Calculated properties

compound, symmetry, theory, result, lab value
CeRhIn5, P4/mmm, PBEsol, lattice constant a 4.628 Å; lattice constant c 7.431 Å, "a = 4.653, c = 7.538 Å (tetragonal HoCoGa5 type, single crystal, powder x-ray diffraction)"
InKS₂, C2/c, r²SCAN+rVV10, lattice constant a 10.991 Å; lattice constant b 10.990 Å; lattice constant c 14.999 Å; cell angle β 101.72 degrees, -